VSe2 (space group P-3m1, No. 164), point defect Cl(Se), +1.5% (0001) epitaxial strain, dopant fraction 1/16 by DFT-LDA -> density of states within about 0.4 eV of the Fermi level 0.685 states/eV per atom, spin polarisation near the Fermi level -7.06 %, largest spin moment on one atom 0.785 μB
ScCd3 (space group P63/mmc, No. 194) by GGA-PBE -> density of states within about 0.4 eV of the Fermi level 0.572 states/eV per atom
MoN (space group P63/mmc, No. 194), neutral point defect V(Mo) (site 1 of 2), 32-atom simulation cell by DFT-LDA -> density of states within about 0.4 eV of the Fermi level 0.409 states/eV per atom
TiMoCN (space group P3m1, No. 156), point defect B(C) (site 2 of 2), 1-in-8 replacement by DFT-LDA -> density of states within about 0.4 eV of the Fermi level 0.518 states/eV per atom
SnGe7Si2 (space group Cm, No. 8) by SCAN -> density of states within about 0.4 eV of the Fermi level 0.046 states/eV per atom
PtPdSi (space group I-4m2, No. 119), point defect Au(Pt), +3% (001) epitaxial strain, dopant fraction 1/8 by GGA-PBEsol -> density of states within about 0.4 eV of the Fermi level 0.379 states/eV per atom
LiFeP (space group P4/nmm), As substituting for P, 1 in 8 by DFT-LDA (remark: doubtful) -> density of states within about 0.4 eV of the Fermi level 0.494 states/eV per atom
AlB2-type YSi2, point defect Ge(Si), x_Ge = 25% by RPBE -> density of states within about 0.4 eV of the Fermi level 0.491 states/eV per atom
orthorhombic NiGe(010) (space group Pnma, No. 62), 3.5 Å thick film by GGA-PBE -> density of states within about 0.4 eV of the Fermi level 0.665 states/eV per atom
CoPd (space group R-3m) by GGA-PBEsol -> density of states within about 0.4 eV of the Fermi level 1.188 states/eV per atom, spin polarisation near the Fermi level -69.46 %, largest spin moment on one atom 1.868 μB; vs lab value: Co0.5Pd0.5 (alloy, Fm-3m): ordered moment 1.97 μB (for Co, magnetic diffuse neutron scattering)
TaTi3Si4 (space group Pmmm, No. 47) by GGA-PBEsol -> density of states within about 0.4 eV of the Fermi level 0.608 states/eV per atom
PdPtGe (space group Pm, No. 6), point defect Zn(Pd) (site 1 of 3), x_Zn = 16.7% by GGA-PBEsol -> density of states within about 0.4 eV of the Fermi level 0.191 states/eV per atom